Computed values

With DFT-HSE06, we obtain for V_W^× (site 2 of 2) in ordered Ta0.5Nb0.5WS4 in P3m1, no. 156 (relative to the pure elements, supercell of 36 atoms) (remark: doubtful: it includes the strain energy of another functional's geometry) an energy of formation of 6.13 eV.

Calculations on HfZrSe4I4 in P1 with BEEF-vdW yield a mean atomic volume of 35.6 Å3/atom.

Calculations on Y_Lu in BiLuSr2O6 in P2_1/c, no. 14 (substituted fraction x = 1/4) with WC (remark: doubtful: it includes the strain energy of another functional's geometry) yield a ΔE_sub of -0.07 eV.

With DFT-HSE06, we obtain for ZrLaSi in P4/nmm, no. 129 a N(E) within ~0.4 eV of E_F of 0.866 states/eV per atom.

Calculations on Al3Co in P4_2/mnm, no. 136 with DFT-PBEsol yield a mean atomic volume of 14.9 Å3/atom.

Calculations on the (11-20) surface of PtCsF6 in R-3m, no. 166 (slab thickness = 4.0 Å) with HSEsol+SOC yield a N(E) within ~0.2 eV of E_F of 0.699 states/eV per atom.

With DFT-r2SCAN, we obtain for the (11-20) surface of CoIrLaO6 in P312, no. 149 (slab thickness = 10.1 Å) (remark: doubtful: the run may have ended in a false, metastable or unconverged electronic or spin state) a work function Φ of 5.98 eV.

Calculations on Zn2RbBO3Br2 in R32, no. 155 with r2SCAN0 yield a calculated largest energy gap near the Fermi level of 6.341 eV and a calculated energy gap between occupied and unoccupied states of 6.341 eV. As measured, it has an optical gap of 5.79 eV (UV absorption edge).

Calculations on AlAgSe2 in P-4m2, no. 115 with DFT-HSE06 yield a calculated band gap of 1.86 eV. Measurements on AlAgSe2 (chalcopyrite, I-42d) find a band gap of 2.55 eV.

With DFT-HSE06, we obtain for Ag6GeSO8 in I4_1/amd, no. 141 a calculated energy gap between occupied and unoccupied states of 0.802 eV.

Calculations on a slab model of the (100) surface of PtZr2Si2Ge (ca. 8 Å thick, in the ordered crystal's own setting) with DFT-r2SCAN yield a N(E) within ~0.2 eV of E_F of 0.507 states/eV per atom.

With DFT-PBEsol, we obtain for ordered Li5GaSe0.5S3.5 in Cm, no. 8 (near configuration) a binding energy E_b of the defect pair (negative for attraction) of -0.022 eV.

With r2SCAN+rVV10, we obtain for TiTaSi3C5 in Cm, no. 8 a N(E) within ~0.4 eV of E_F of 0.190 states/eV per atom.

With DFT-r2SCAN, we obtain for Br_F (2-fold site) in YSrF5 in C2/c, no. 15 (substituted fraction x = 1/20) a ΔE_sub of 3.98 eV.

With PET-OMat-S+D3(BJ) (machine-learned potential), we obtain for ordered MoS1.5Te0.5 in P2/m, no. 10 (remark: without LO-TO splitting) a highest-frequency Γ mode without LO–TO splitting of 443 1/cm.

Calculations on NiCuIr2 in Pmm2, no. 25 with RPA@r2SCAN yield an alloy formation enthalpy from the Pmmn parent compounds IrNi and IrCu of 11.33 meV per atom.

Calculations on Zr substituting for Hg in HgTe in F-43m (1 in 16) with N12 (remark: doubtful: the moment doesn't fit the electron count, so bands are partly filled on this k-mesh) yield a total magnetic moment per cell of 1 Bohr magnetons and a largest atomic spin magnetic moment of 0.405 Bohr magnetons.

Calculations on Pb4Ti2ZrSnO12 in Fmm2 with DFT-HSE06 yield a density of 8.185 g/cm3, an average distance from each atom to its closest neighbor of 2.031 Å, a cell parameter a of 8.028 Å, a b lattice parameter of 15.93 Å, a c-axis length of 8.418 Å and an average distance from Sn to its 6 nearest neighbors of 2.059 Å.

With SG4, we obtain for the (110) surface of ZnAu2Ni in P4mm, no. 99 (slab thickness = 4.0 Å) (remark: doubtful) a N(E) within ~0.2 eV of E_F of 0.592 states/eV per atom.

Calculations on AgCuZnSnTe4 in I-4 with HISS yield a calculated energy gap between occupied and unoccupied states of 0.866 eV.

With r2SCAN+D3(BJ), we obtain for W2MoTaSe8 in Pmm2, no. 25 a density of 8.464 g/cm3, an average distance from each atom to its closest neighbor of 2.537 Å, a cell parameter a of 3.341 Å, a b lattice parameter of 12.95 Å, a c-axis length of 5.789 Å and an average distance from W to its 6 nearest neighbors of 2.537 Å.

With DFT-PBEsol, we obtain for the (001) surface of Ni5Pt2 in C2/m, no. 12 (slab thickness = 11.3 Å) an average distance from each atom to its closest neighbor of 2.442 Å, a distance between the top and bottom atomic planes of the slab of 10.24 Å and a minimum atomic pair distance r_min of 2.398 Å.

Calculations on the (001) surface of RuSeTe in P2_13, no. 198 (slab thickness = 12.3 Å) with DFT-r2SCAN yield an ionization energy of 5.09 eV.

Calculations on Ta2WPt in Ama2 with DFT-HSE06 yield a N(E) within ~0.4 eV of E_F of 0.647 states/eV per atom.